Task: estimate the PET-MAD-S 1.6 (machine-learned potential) result for CuSiP2 (space group I-42d, no. 122) (with the lattice vectors of CuGeP2) (remark: without LO-TO splitting).
Answer: highest phonon wavenumber at q = 0 (without LO–TO splitting) 419 cm^-1

Q: What does DFT (LDA) give for intermetallic PdCuIn4 (space group P4/mmm, no. 123) (remark: doubtful: it includes the strain energy of another functional's geometry)?
A: The formation energy from the elements is -0.2 eV atom⁻¹.

Q: What does r²SCAN+rVV10 give for 1T-VSe2 (space group P-3m1, no. 164)?
A: The volume per atom is 21 Å³/atom.

Q: What does PBE0-1/3+SOC give for LaBi2O4Br (space group P4/mmm)?
A: The calculated bandgap energy is 3.0 eV.

Task: estimate the DFT-PBEsol result for K2PbSSe (space group P2_1/m, no. 11).
Answer: hole effective mass (harmonic mean over directions) 0.779 mₑ, Voigt–Reuss–Hill shear modulus 6.78 GPa, Hill-averaged Young's modulus 17.70 GPa, Voigt-Reuss-Hill Poisson ratio ν_VRH 0.305, polycrystalline longitudinal elastic wave velocity vl 2.550 km s⁻¹ and polycrystalline transverse sound velocity 1.351 km s⁻¹

Task: estimate the r²SCAN+rVV10 result for calcium rhodium nickel germanide (Ca2RhNiGe2) (space group P-4m2, no. 115).
Answer: volume per atom 19 Å³/atom

Q: What does DFT-r2SCAN give for barium oxide (Ba4O3) (space group P-43m, no. 215) ((111) plane strained biaxially by +2.4%)?
A: The lowest zone-centre optic mode frequency (negative when imaginary) is 74.91 cm^-1.

Task: estimate the DFT-HSE06 result for intermetallic Ti2In (space group Cmcm, no. 63) (remark: without LO-TO splitting).
Answer: highest phonon wavenumber at q = 0 (without LO–TO splitting) 290 cm^-1

Task: estimate the PET-OMAD-S (machine-learned potential) result for BaAl2Se2Te2 (space group Cccm, no. 66) (+1% [100] uniaxial strain).
Answer: strain energy 0.563 meV atom⁻¹ and uniaxial stress σ (positive in tension) 0.576 GPa

Q: What does DFT-PBEsol give for tantalum cobalt silicide (Ta8Co3Si) (space group P422, no. 89)?
A: The calculated bandgap energy is 0.0 eV.

Task: estimate the MACE-MPA-0 (machine-learned potential) result for intermetallic Ca2Zn3 (space group Immm, no. 71).
Answer: volume per atom 23 Å³/atom

Task: estimate the DFT-r2SCAN result for barium silver phosphide (BaAgP) (space group Cmcm, no. 63).
Answer: volume per atom 26 Å³/atom
In experiments on BaAgP (P63/mmc), the volume is 25.76 Å³/atom (diffraction).

Q: What does PET-MAD-S 1.6 (machine-learned potential) give for intermetallic BaCaLi2Zn2 (space group P-3m1, no. 164)?
A: The elastic stiffness constant C44 is 8.98 GPa, the Voigt-Reuss-Hill Poisson ratio ν_VRH is 0.331, the polycrystalline longitudinal elastic wave velocity vl is 3.285 km s⁻¹, the polycrystalline transverse sound velocity is 1.651 km s⁻¹ and the θD from the mean sound velocity is 183.6 K.

Task: estimate the DFT-HSE06 result for NaLiZnSnSe4 (space group Pc, no. 7).
Answer: calculated bandgap energy 2.5 eV

Task: estimate the DFT-r2SCAN result for magnesium zinc arsenide (MgZn2As2) (space group P-3m1, no. 164).
Answer: volume per atom 19 Å³/atom

Q: What does DFT (LDA) give for calcium lead telluride (Ca2PbTe3) (space group P-3m1, no. 164)?
A: The CBM effective mass is 0.43 mₑ.

Q: What does GW (G₀W₀@PBE) give for zirconium titanium oxide (ZrTiO4) (space group C2, no. 5)?
A: The calculated Eg (direct) is 4.718 eV.
Experimentally, ZrTiO4 (alloy, Pbcn) has a band gap of 3.65 eV (diffuse reflectance at room temperature).

Task: estimate the TASK result for AlBP2 (space group P-4m2, no. 115) (4 GPa).
Answer: calculated Eg (direct) 1.273 eV

Task: estimate the DFT-PBEsol result for tantalum tungsten niobium carbide (Ta2WNbC2) (space group Pm, no. 6).
Answer: lowest zone-centre optic mode frequency (negative when imaginary) 133.9 cm^-1, electron-phonon coupling constant λ 0.331 and mean free path le of conduction electrons at 300 K 8.966 nm

Q: What does DFT-r2SCAN give for Ti2GeSi (space group Amm2, no. 38)?
A: The bulk resistivity at room temperature is 23 μΩ-cm.

Q: What does DFT-HSE06 give for WHfTaC3 (space group Imm2)?
A: The formation energy from the elements is -0.5 eV atom⁻¹.

Task: estimate the DFT-PBEsol result for cadmium mercury zinc sulfide (Cd2Hg2ZnS5) (space group R3m, no. 160) (+1.5% (0001) biaxial strain, out-of-plane dimension fixed).
Answer: strain energy 4.483 meV atom⁻¹ and half-trace of the in-plane stress tensor (compression negative) 1.953 GPa

Q: What does PET-MAD-S 1.6 (machine-learned potential) give for hafnium zirconium carbide (Hf5ZrC) (space group Cm, no. 8)?
A: The formation energy from the elements is -0.3 eV atom⁻¹.

Task: estimate the r²SCAN+rVV10 result for Tl2SeSO5 (space group P1, no. 1).
Answer: volume per atom 18 Å³/atom